Calculated properties

At the Tersoff (force field) level, bct elemental silicon (I4/mmm) shows an atomic volume of 21.3 A^3/atom. In the lab, Si (Fd-3m) shows a volume of 20.02 Å³/atom (300 K, diffraction).